Calculated properties

## Ti-Rh-Al compound TiRhAl2 in I4/mmm, at 4.5 GPa
MACE-MPA-0 (machine-learned potential) results
remark: doubtful
volume per atom: 14.4 Å³/atom

## Cu2AgAl3O6 in C2/m
PET-OMAD-S (machine-learned potential) results
volume per atom: 10.3 Å³/atom

## Al2Sn2Se3S in Fmm2, -3% uniaxial strain parallel to [010]
LDA results
volume per atom: 23.9 Å³/atom

## platinum disulfide in P63mc, under biaxial strain of -0.8% in the (0001) plane
r²SCAN+D3(BJ) results
volume per atom: 19.0 Å³/atom
measured: unstrained PtS2 (P-3m1): volume 18.26 Å³/atom (diffraction)

## BaCaAs2 (barium calcium arsenide) in P-6m2
HSEsol+SOC results
volume per atom: 30.5 Å³/atom

## Hf4Ge4Se3S in I4mm
GGA-PBEsol results
volume per atom: 18.0 Å³/atom

## Ti-Mo-Cu-Ni compound Ti6Mo2CuNi3 in I4mm
r²SCAN+rVV10 results
volume per atom: 14.2 Å³/atom

## SiGe7 in P-4m2, -3% uniaxial strain parallel to [110]
LDA results
volume per atom: 22.0 Å³/atom

## gurimite (barium orthovanadate), at 8 GPa
r²SCAN+SOC results
volume per atom: 14.6 Å³/atom
measured: Ba3V2O8 (R-3m) at ambient pressure: volume 15.88 Å³/atom (diffraction)

## HfV2C3 (hafnium vanadium carbide) in P-3m1
r²SCAN results
volume per atom: 10.1 Å³/atom

## ZrNi2P2 (zirconium nickel phosphide) in P-3m1
PET-OMAD-S (machine-learned potential) results
volume per atom: 14.0 Å³/atom

## strontium hexafluorogermanate in Fm-3m, under biaxial strain of +1.2% in the (111) plane
SevenNet-0 (machine-learned potential) results
volume per atom: 19.2 Å³/atom

## AlBNP in P3m1
GGA-PBEsol results
volume per atom: 11.4 Å³/atom

## InGaAs2 (indium gallium arsenide) in P3m1
r²SCAN results
volume per atom: 25.6 Å³/atom

## WGe (tungsten germanide) in P213
LDA results
volume per atom: 14.9 Å³/atom

## Ta2TiN3 (tantalum titanium nitride) in P-62c
LAK results
volume per atom: 11.4 Å³/atom

## MgZn4HgO6 in C2
GGA-PBEsol results
volume per atom: 10.5 Å³/atom

## SrLaN4 (strontium lanthanum nitride) in C2
PET-OMAD-S (machine-learned potential) results
volume per atom: 14.9 Å³/atom

## InAl2S3 (indium aluminum sulfide) in C2/m
r²SCAN+D3(BJ) results
volume per atom: 23.6 Å³/atom

## SiSn in R-3m
MACE-MPA-0 (machine-learned potential) results
volume per atom: 27.1 Å³/atom

## In3GaSb4 (indium gallium antimonide) in R-3m
GGA-PBEsol results
volume per atom: 26.4 Å³/atom

## TiZr3SSe7 in P3m1, +1% biaxial strain in the (0001) plane
rVV10 results
volume per atom: 25.1 Å³/atom

## Ba-Sr-Na compound Ba2SrNa in Cmmm
GGA-PBEsol results
remark: doubtful: it relaxed to a cell whose proportions differ from the given one's by over 8%
volume per atom: 52.9 Å³/atom

## Mg2PbSiPAs3 in P1
r²SCAN+rVV10 results
volume per atom: 25.3 Å³/atom

## BaAl3Si (barium aluminum silicide) in I4mm
PET-MAD-S 1.6 (machine-learned potential) results
volume per atom: 22.3 Å³/atom

## In5N2PSb2 in Cm
SevenNet-l3i5 (machine-learned potential) results
volume per atom: 24.5 Å³/atom

## In2SiGeO6 in P31m
r²SCAN+D3(BJ)-ATM results
volume per atom: 14.0 Å³/atom

## CuPb2As3 (copper lead arsenide) in Cc, under biaxial strain of +1.5% in the (010) plane
r²SCAN results
volume per atom: 28.0 Å³/atom

## In2Te (indium telluride) in C2/m, under biaxial strain of -3% in the (001) plane
SOGGA results
volume per atom: 27.7 Å³/atom

## In4Al2As3Sb3 in P3m1
GGA-PBEsol results
volume per atom: 29.4 Å³/atom

## CdZn6S7 in R3m
SevenNet-0 (machine-learned potential) results
volume per atom: 21.0 Å³/atom

## NaTlSe2S in Cm
GGA-PBEsol results
volume per atom: 26.4 Å³/atom